{"formula": "Br4 In1 K3", "sg": "I4/mmm, #139", "xc": "r²SCAN", "calculated max. energy gap near E_F [eV]": 2.723, "calculated gap between the highest occupied and lowest unoccupied levels [eV]": 2.723}
{"formula": "Mg1 S5 Se1 Zn5", "sg": "Cm, #8", "case": "neutral zinc vacancy (V(Zn)) (site 1 of 5), supercell of 36 atoms", "xc": "HSE06", "calculated max. energy gap near E_F [eV]": 2.355, "calculated gap between the highest occupied and lowest unoccupied levels [eV]": 0.000, "total magnetization of the cell [μ_B]": 2, "largest on-site spin moment [μ_B]": 0.379}
{"formula": "Sr2GeO4", "sg": "P21/c", "case": "Rb substituting for Sr (8-fold site), 1 in 8", "xc": "DD-RSH-CAM", "remark": "doubtful", "calculated max. energy gap near E_F [eV]": 4.820}
{"formula": "Hf1 Mg1 N2", "sg": "I41/amd, #141", "xc": "PBEsol+SOC", "calculated max. energy gap near E_F [eV]": 0.620, "calculated gap between the highest occupied and lowest unoccupied levels [eV]": 0.620}
{"formula": "Al1 O3 Sn1", "sg": "P-31m, #162", "case": "zinc atom occupying an aluminum lattice site (Zn(Al)), 1/6 substitution", "xc": "HSE06", "calculated max. energy gap near E_F [eV]": 2.800, "calculated gap between the highest occupied and lowest unoccupied levels [eV]": 0.000, "total magnetization of the cell [μ_B]": 1, "largest on-site spin moment [μ_B]": 0.126}
{"formula": "Ga7PAs2Sb4", "sg": "Imm2", "case": "neutral Sb-on-As antisite (site 1 of 2), 28-atom cell", "xc": "CAM-B3LYP", "calculated max. energy gap near E_F [eV]": 3.126, "calculated gap between the highest occupied and lowest unoccupied levels [eV]": 3.126}
{"formula": "Mg2 Mo3 O8", "sg": "P63mc, #186", "case": "silver atom occupying a magnesium lattice site (Ag(Mg)) (6-fold site), 1/4 substitution", "xc": "HSE06", "remark": "doubtful: a label or description may not fit the structure that was computed", "calculated max. energy gap near E_F [eV]": 1.414, "calculated gap between the highest occupied and lowest unoccupied levels [eV]": 0.000}
{"formula": "Li14 N6 O3 P2", "sg": "P-3, #147", "case": "neutral native oxygen interstitial (O(i)), supercell of 25 atoms", "xc": "r2SCAN0", "calculated max. energy gap near E_F [eV]": 6.500, "calculated gap between the highest occupied and lowest unoccupied levels [eV]": 6.500}
{"formula": "Ag3PTe4", "sg": "Pmn21", "xc": "mTASK", "remark": "doubtful", "calculated max. energy gap near E_F [eV]": 0.554}
{"formula": "beta-CuCNS", "sg": "R3m, #160", "case": "rhenium atom occupying a copper lattice site (Re(Cu)), 1/8 substitution", "xc": "GW (G0W0@PBE)", "calculated max. energy gap near E_F [eV]": 1.303, "calculated gap between the highest occupied and lowest unoccupied levels [eV]": 1.303, "observed": "undoped CuCNS (beta, hexagonal (rhombohedral), R3m): band gap = 3.6 eV (powder, UV-visible absorption)"}
{"formula": "ordered Ga0.4Al0.6P0.5Sb0.5", "sg": "Cm, #8", "case": "arsenic atom occupying a phosphorus lattice site (As(P)) (site 4 of 5), 10% As substitution", "xc": "HSE06", "calculated max. energy gap near E_F [eV]": 0.612, "calculated gap between the highest occupied and lowest unoccupied levels [eV]": 0.612}
{"formula": "silver aluminium telluride", "sg": "I-42d, #122", "case": "lutetium atom occupying a silver lattice site (Lu(Ag)), 1/10 substitution", "xc": "DD-RSH-CAM", "remark": "doubtful: the k-mesh, or the interpolation on it, may be too coarse", "calculated max. energy gap near E_F [eV]": 1.793, "total magnetization of the cell [μ_B]": 0.000, "largest on-site spin moment [μ_B]": 0.000, "observed": "undoped AgAlTe2 (I-42d): band gap = 2.3 eV"}
{"formula": "lanthanum stannate", "sg": "Fd-3m, #227", "case": "tantalum atom occupying a lanthanum lattice site (Ta(La)), 1/8 substitution", "xc": "rev-vdW-DF2", "remark": "doubtful: the moment doesn't fit the electron count, so bands are partly filled on this k-mesh", "calculated max. energy gap near E_F [eV]": 2.743, "calculated gap between the highest occupied and lowest unoccupied levels [eV]": 0.000, "observed": "undoped La2Sn2O7 (cubic, Fd-3m): optical gap = 3.93 eV (hydrothermal powder, 13 nm crystallites, from absorption edge, UV-vis diffuse reflectance)"}
{"formula": "black zinc diphosphide", "xc": "AK13", "calculated max. energy gap near E_F [eV]": 1.561, "calculated gap between the highest occupied and lowest unoccupied levels [eV]": 1.561, "observed": "band gap = 1.6 eV (black modification (type 2), single crystal, 2 K, from D exciton series, E perpendicular to c)"}
{"formula": "Bi1 F6 Mo1", "sg": "R-3, #148", "case": "neutral bismuth antisite on the molybdenum site (Bi(Mo)), supercell of 32 atoms", "xc": "RS-DDH", "calculated max. energy gap near E_F [eV]": 4.727, "calculated gap between the highest occupied and lowest unoccupied levels [eV]": 4.727, "total magnetization of the cell [μ_B]": 9, "largest on-site spin moment [μ_B]": 2.006}
{"formula": "tin monotelluride", "sg": "Pnma, #62", "case": "selenium atom occupying a tellurium lattice site (Se(Te)), 6.25% Se substitution", "xc": "HSE06", "calculated max. energy gap near E_F [eV]": 0.726, "calculated gap between the highest occupied and lowest unoccupied levels [eV]": 0.726, "observed": "undoped SnTe (Fm-3m): band gap = 0.18 eV"}
{"formula": "2H-barium nickel trioxide", "sg": "P63/mmc, #194", "case": "tantalum atom occupying a nickel lattice site (Ta(Ni)), 1/6 substitution", "xc": "HSE06", "calculated max. energy gap near E_F [eV]": 1.288, "calculated gap between the highest occupied and lowest unoccupied levels [eV]": 1.075, "total magnetization of the cell [μ_B]": 1, "largest on-site spin moment [μ_B]": 0.437}
{"formula": "ordered Sn0.5Ge0.5Sb2Te4", "sg": "Pm, #6", "case": "neutral antimony vacancy (V(Sb)) (site 3 of 4), supercell of 28 atoms", "xc": "HSE06", "calculated max. energy gap near E_F [eV]": 0.290, "calculated gap between the highest occupied and lowest unoccupied levels [eV]": 0.000}
{"formula": "copper(I) tetrathiophosphate", "sg": "Pmn21, #31", "case": "bismuth atom occupying a phosphorus lattice site (Bi(P)), 1/4 substitution", "xc": "HSE06", "calculated max. energy gap near E_F [eV]": 1.359, "calculated gap between the highest occupied and lowest unoccupied levels [eV]": 0.852}
{"formula": "ordered Mg0.25Cd0.75Se0.5Te0.5", "sg": "Cmm2, #35", "case": "antimony atom occupying a cadmium lattice site (Sb(Cd)) (site 1 of 2), 1/12 substitution", "xc": "MVS", "calculated max. energy gap near E_F [eV]": 0.905, "calculated gap between the highest occupied and lowest unoccupied levels [eV]": 0.833}
{"formula": "Ba1 Cu3 In1 S4", "sg": "Ama2, #40", "case": "cadmium atom occupying an indium lattice site (Cd(In)), 1/4 substitution", "xc": "r²SCAN", "calculated max. energy gap near E_F [eV]": 1.234, "calculated gap between the highest occupied and lowest unoccupied levels [eV]": 0.000, "observed": "undoped Ba1 Cu3 In1 S4 (Ama2): band gap = 2.02 eV (UV-vis diffuse reflectance)"}
{"formula": "chalcopyrite silver aluminum diselenide", "sg": "I-42d, #122", "case": "sodium atom occupying an aluminum lattice site (Na(Al)), 25% Na substitution", "xc": "mBJ", "remark": "doubtful", "calculated max. energy gap near E_F [eV]": 1.836, "observed": "undoped AgAlSe2 (I-42d): band gap = 2.55 eV"}
{"formula": "Bi2 O6 Sr1 Zr1", "sg": "R3, #146", "case": "germanium atom occupying a bismuth lattice site (Ge(Bi)) (site 2 of 2), 1/8 substitution", "xc": "r2SCAN+D3(BJ)-ATM", "remark": "doubtful", "calculated max. energy gap near E_F [eV]": 2.134}
{"formula": "Al1 O5 Sr1 V1", "sg": "C2/c, #15", "case": "neutral vanadium antisite on the strontium site, supercell of 32 atoms", "xc": "r²SCAN", "remark": "doubtful", "calculated max. energy gap near E_F [eV]": 1.842}